Computed values

With SevenNet-l3i5 (machine-learned potential), we obtain for LaLuAl2O6 (R32) a heat of formation of -3.3 eV per atom.
Calculations on Mn₃FeB₃C (Pm) (+2.4% isotropic strain within the (001) plane) with PBEsol+DMFT yield a max. long-lived d moment (PM state) of 1.250 μ_B, an instantaneous d-shell moment (maximum over sites) of 2.234 μ_B and a mass enhancement factor of 2.578.
As measured, FeTe (P63/mmc) has a volume of 17.67 Å³/atom (diffraction). Calculations on FeTe (I4/m) with SevenNet-l3i5 (machine-learned potential) yield an atomic volume of 21 Å³ per atom.
With DFT (PBEsol), we obtain for Ga₅ScN₆ (Pmm2) a CBM effective mass of 0.22 m0.
Calculations on RuCoAg₂Al₆ (P3m1) with HSE06 hybrid DFT yield an atomic volume of 16 Å³ per atom.
Experimentally, GeSe2 (amorphous) has an optical gap of 2.24 eV (298 K, approximate). With HISS, we obtain for GeSe₂ (germanium(IV) selenide) (I4̄2d) a calculated band gap Eg of 3.0 eV.
With DFT (PBEsol), we obtain for Ga7As3Sb4 (R3) an atomic volume of 26 Å³ per atom.
With GFN1-xTB (tight binding), we obtain for Mo₄S₇Te (P3m1) (remark: doubtful: it relaxed to a cell whose proportions differ from the given one's by over 8%) an elastic tensor component C33 of 98.27 GPa, an elastic tensor component C44 of 8.73 GPa and a ν_VRH of 0.288.
Calculations on carbon dioxide-I (at p = 1.5 GPa) with LAK (remark: doubtful) yield a directional harmonic mean hole mass ⟨1/mh*⟩⁻¹ of 4.083 m0.
With SevenNet-0 (machine-learned potential), we obtain for PdF₂ (palladium difluoride) (P4₂/mnm) (constrained to the NiF₂ lattice) (remark: without LO-TO splitting) a highest phonon wavenumber at q = 0 (without LO–TO splitting) of 641 cm⁻¹.
With rVV10+SOC, we obtain for Mo₃InO₉ (P6mm) a net magnetic moment μ of 0.1 μ_B/atom.
Measurements on Sc2O3 (Ia-3) find a volume of 11.92 Å³/atom (diffraction). Calculations on A-type scandium(III) oxide with r2SCAN meta-GGA yield an atomic volume of 11 Å³ per atom.